TiSiO₄ (space group Cmmm, #65), -0.5% biaxial strain in the (001) plane by PET-OMat-S (machine-learned potential) (remark: without LO-TO splitting) → highest phonon wavenumber at q = 0 (without LO–TO splitting) 839 cm-1
Au2PdAg (space group F-43m) by DFT (r2SCAN) (remark: without LO-TO splitting) → highest phonon wavenumber at q = 0 (without LO–TO splitting) 159 cm-1
Hg₅S₃Se₂ (space group R3m, #160) by DFT (LDA) (remark: without LO-TO splitting) → highest phonon wavenumber at q = 0 (without LO–TO splitting) 281 cm-1
LaPd₂Al₃ (space group P6/mmm, #191) by PET-OMat-S (machine-learned potential) (remark: without LO-TO splitting) → highest phonon wavenumber at q = 0 (without LO–TO splitting) 383 cm-1
NiAl (space group R3̄m, #166) by DFT (PBEsol) (remark: without LO-TO splitting) → highest phonon wavenumber at q = 0 (without LO–TO splitting) 357 cm-1
OsO₃ (space group Pm3̄m, #221) by PET-OMAD-S (machine-learned potential) (remark: without LO-TO splitting) → highest phonon wavenumber at q = 0 (without LO–TO splitting) 723 cm-1
FeCoNi (space group P3m1, #156) by EAM (force field) (remark: without LO-TO splitting) → highest phonon wavenumber at q = 0 (without LO–TO splitting) 266 cm-1
Ti2SiGe (space group C2/m) by DFT (r2SCAN) (remark: without LO-TO splitting) → highest phonon wavenumber at q = 0 (without LO–TO splitting) 372 cm-1
tetragonal CuI, +1% uniaxial strain along [110] by PET-OMAD-S+D3(BJ) (machine-learned potential) (remark: without LO-TO splitting) → highest phonon wavenumber at q = 0 (without LO–TO splitting) 176 cm-1 [expt.: unstrained CuI (zinc blende (gamma), F-43m): highest zone-centre phonon = 133.3 cm⁻¹ (single crystal, 10 K, first-order Raman scattering)]
GeSi₃ (space group P3m1, #156) by SevenNet-l3i5 (machine-learned potential) (remark: without LO-TO splitting) → highest phonon wavenumber at q = 0 (without LO–TO splitting) 421 cm-1 [expt.: Si0.75Ge0.25 (diamond-type random alloy, Fd-3m): highest zone-centre phonon = 502 cm⁻¹ (film, 300 K, Raman scattering)]
IrCo₃Si₄ (space group R3, #146), -3% biaxial strain in the (0001) plane, other dimensions held by DFT (PBE) (remark: without LO-TO splitting) → highest phonon wavenumber at q = 0 (without LO–TO splitting) 457 cm-1
In4PbTe3 (space group I4/mcm) by PET-OMAD-S (machine-learned potential) (remark: without LO-TO splitting) → highest phonon wavenumber at q = 0 (without LO–TO splitting) 104 cm-1
2H-SiC (space group P6₃mc, #186) by PET-OMat-S (machine-learned potential) (remark: without LO-TO splitting) → highest phonon wavenumber at q = 0 (without LO–TO splitting) 806 cm-1 [expt.: SiC (3-layer polytype, F-43m): highest zone-centre phonon = 795 cm⁻¹ (Raman)]
Hf₃NbO₈ (space group P4̄m2, #115) by SevenNet-0 (machine-learned potential) (remark: without LO-TO splitting) → highest phonon wavenumber at q = 0 (without LO–TO splitting) 614 cm-1
Cd₃Al (space group P4/mmm, #123) by DFT (PBE) (remark: without LO-TO splitting) → highest phonon wavenumber at q = 0 (without LO–TO splitting) 189 cm-1
KNaH2Se2 (space group Pm) by MACE-MPA-0+D3(BJ) (machine-learned potential) (remark: doubtful: it relaxed to a cell whose proportions differ from the given one's by over 8%; without LO-TO splitting) → highest phonon wavenumber at q = 0 (without LO–TO splitting) 2371 cm-1
hexagonal La2O3 (space group P-3m1) by DFT (PBEsol) (remark: without LO-TO splitting) → highest phonon wavenumber at q = 0 (without LO–TO splitting) 439 cm-1 [expt.: highest zone-centre phonon = 408 cm⁻¹ (single crystal, Raman spectroscopy)]
AlGa₃P₄ (space group P4̄3m, #215), on the lattice of AlIn3P4 by DFT (LDA) (remark: without LO-TO splitting) → highest phonon wavenumber at q = 0 (without LO–TO splitting) 344 cm-1
LaAg2 (space group P6/mmm) by DFT (r2SCAN) (remark: without LO-TO splitting) → highest phonon wavenumber at q = 0 (without LO–TO splitting) 149 cm-1
Hg4SSeTe2 (space group R3m) by Stillinger-Weber (force field) (remark: without LO-TO splitting) → highest phonon wavenumber at q = 0 (without LO–TO splitting) 324 cm-1
Cs₂TaNbO₆ (space group P4/mmm, #123) by DFT (r2SCAN) (remark: without LO-TO splitting) → highest phonon wavenumber at q = 0 (without LO–TO splitting) 660 cm-1
CoCl₂, 2D form by DFT (r2SCAN) (remark: without LO-TO splitting) → highest phonon wavenumber at q = 0 (without LO–TO splitting) 266 cm-1
PbSe (space group Fm-3m), on the lattice of PbS by DFT (r2SCAN) (remark: without LO-TO splitting) → highest phonon wavenumber at q = 0 (without LO–TO splitting) 80 cm-1 [expt.: unstrained PbSe (Fm-3m): zone-centre TO phonon = 44 cm⁻¹ (300 K)]
SrAl₄ (space group I4/mmm, #139), +3% uniaxial strain along [001] by DFT (PBE) (remark: without LO-TO splitting) → highest phonon wavenumber at q = 0 (without LO–TO splitting) 334 cm-1